When Pd<sub>6</sub>PbSn (P4/mmm) is calculated with r2SCAN, the volumetric mass density is 12.17 g/cm³, the formation energy ΔE<sub>cp</sub> relative to the most competing phases is 0 meV per atom, the cohesive energy per atom is 4.24 eV atom⁻¹ and the total density of states (TDOS) at E<sub>F</sub> is 0.19 per eV per atom.

When cubic AlSb (temperature: 300) is calculated with derived from AMSET without the carriers' screening of phonons (r²SCAN's bands fitted to HSE06's, with spin-orbit coupling), and from the phonons' Boltzmann equation (r²SCAN), the dimensionless figure of merit at 600 K, optimised over electron concentration, with the phonon thermal conductivity scaled from 300 K is 0.14.

We ran r2SCAN on Zr<sub>3</sub>Ti<sub>2</sub>Rh<sub>3</sub> (P6<sub>3</sub>/mcm) and found that its incompressibility is 154 GPa.

We ran PBEsol on ThPt4Si (P6/mmm) and found that its magnetic moment is 0.0 μ_B/atom.

When ordered Hf<sub>0.5</sub>Ti<sub>0.5</sub>N (P6<sub>3</sub>/mmc) (wavelength: 633, thickness: 10) is calculated with r²SCAN, from the optical spectrum, the intraband plasma frequency is 3.36 eV.

We ran r2SCAN on Ca<sub>3</sub>CdO<sub>4</sub> (Pm-3m) and found that its electronic contribution to the dielectric constant is 4.06, its frequency of the lowest-lying optic mode at the zone centre is 130 cm-1 and its ω<sub>max</sub>(Γ) with LO–TO splitting is 539 cm-1.

When YTiO<sub>3</sub> (P-1) (double counting: following, bands: r2scan, kelvin: 600, wavelength: 633) is calculated with r²SCAN+DMFT at 600 K with no U on the anions, paramagnetic, at long wavelengths, the n(ω→0) from DMFT is 2.35.

We ran HSE06 on CoAl<sub>5</sub>(BO<sub>3</sub>)<sub>6</sub> (P-3) (temperature: 300) and found that its κ<sub>L</sub> along c at 300 K (HSE06, phonon BTE) is 29.98 W/m·K.

We ran r2SCAN on YAg<sub>2</sub>Zn<sub>2</sub>V<sub>3</sub>O<sub>12</sub> (I4<sub>1</sub>/acd) (temperature: 300) and found that its c-axis κ<sub>lat</sub> at 300 K from first-principles Boltzmann transport (r²SCAN) is 1.66 W/m·K.

We ran r2SCAN on the (100) facet of YBi<sub>7</sub>Au<sub>8</sub>O<sub>24</sub> (Pm) and found that its surface formation energy is 0.5 J m⁻².

When Tb4Ti3O12 (P-1) is calculated with r²SCAN, harmonic, the softest optical mode frequency at the Γ point (r2SCAN, negative for an unstable mode) is 43 cm-1, the highest Γ-point phonon frequency without LO-TO splitting (r2SCAN) is 779 cm-1, the lowest cell-doubling phonon frequency (r2SCAN, negative if imaginary) is -18 cm-1, the phonon ω<sub>min</sub> (r2SCAN, negative if imaginary, else 0) is -18 cm-1 and the upper limit of the r2SCAN phonon spectrum is 779 cm-1.

We ran r2SCAN on the (0001) surface of LiNbB4 (P6/mmm) and found that its work function is 2.6 eV.

We ran r2SCAN on LaErSc<sub>2</sub>O<sub>6</sub> (Pmc2<sub>1</sub>) and found that its incompressibility is 173 GPa.

When Zn<sub>8</sub>Si<sub>18</sub>O<sub>41</sub>(BO<sub>3</sub>)<sub>2</sub> (P1) is calculated with r2SCAN, the static dielectric constant ε<sub>0</sub> is 5.

When the (10-12) surface of ZrBeSi (P63/mmc) is calculated with r2SCAN, the surface formation energy is 2.1 J m⁻².

We ran r²SCAN+U on Ga<sub>4</sub>V<sub>2</sub>O<sub>9</sub> (P-3c1) and found that its calculated bandgap energy is 1.0 eV.

When Ni2RuAl3 (P-3m1) is calculated with r2SCAN, the atomic volume is 12 Å^3/atom.

When LiIn<sub>2</sub>AsS<sub>2</sub> (I-4m2) is calculated with HSE06, the magnetic moment is 0.0 μ_B/atom.

We ran r2SCAN on Ba<sub>4</sub>AlNbO<sub>8</sub> (Cmmm) and found that its shear modulus μ is 53 GPa and its Young modulus is 137 GPa.

When LiGe (P2/m) is calculated with r2SCAN, the atomic volume is 16 Å^3/atom. Experimentally, LiGe (I41/a) has a volume of 17.23 Å³/atom (293 K, diffraction).

When Zn<sub>2</sub>NOF<sub>5</sub> (P31m) is calculated with HSE06+D3, the calculated direct gap E<sub>g</sub>^dir is 3.45 eV, the volumetric mass density is 3.47 g/cm³ and the formation energy ΔE<sub>cp</sub> relative to the most competing phases is 96 meV per atom.

When Mg<sub>8</sub>Cu<sub>8</sub>GaSn<sub>7</sub> (F-43m) is calculated with r2SCAN, the incompressibility is 73 GPa.

We ran HSE06 on CsAuP (Cmce) and found that its calculated bandgap energy is 1.4 eV.

We ran r2SCAN on the (120) surface of ZnSnP2 (Pna21) and found that its ionisation energy is 5.2 eV. In experiments on ZnSnP2 (I-42d), the ionisation energy is 5.2 eV.

When Mg<sub>2</sub>TaN<sub>3</sub> (Cmc2<sub>1</sub>) is calculated with PBE0, the calculated bandgap energy is 5.0 eV.

When the (100) surface of Hf3ZrNb2Al2 (Pm) is calculated with r2SCAN, the surface formation energy is 1.9 J m⁻².

When the (01-12) surface of Ga6ON5 (R3m) is calculated with r2SCAN, the surface formation energy is 1.7 J m⁻².

When the (20-21) facet of D019 Ti<sub>3</sub>In (P6<sub>3</sub>/mmc) is calculated with PBEsol, the surface formation energy is 1.9 J m⁻².

We ran a learned potential, on a structure that the potential relaxed and DFT didn't on CaBi<sub>2</sub>O<sub>4</sub> (R-3m) and found that its MLIP-relaxed volume (no DFT relaxation) is 14.92 Å^3/atom, its MLFF formation energy E<sub>form</sub> of the MLFF-optimised structure without DFT re-optimisation is -1.637 eV atom⁻¹ and its energy relative to competing phases from a machine-learning potential, on a geometry optimized with the potential but not with DFT is 197 meV per atom.

When Li3Mn3Ge2 (P-4m2) is calculated with r2SCAN, the shear modulus μ is 45 GPa and the Young modulus is 109 GPa.

We ran r2SCAN on MgAgP (P-43m) and found that its calculated bandgap energy is 0.1 eV.

When AlReO<sub>4</sub> (Cmmm) is calculated with r2SCAN, the volumetric mass density is 7.84 g/cm³, the formation energy ΔE<sub>cp</sub> relative to the most competing phases is 24 meV per atom, the cohesive energy per atom is 6.10 eV atom⁻¹ and the total density of states (TDOS) at E<sub>F</sub> is 0.19 per eV per atom.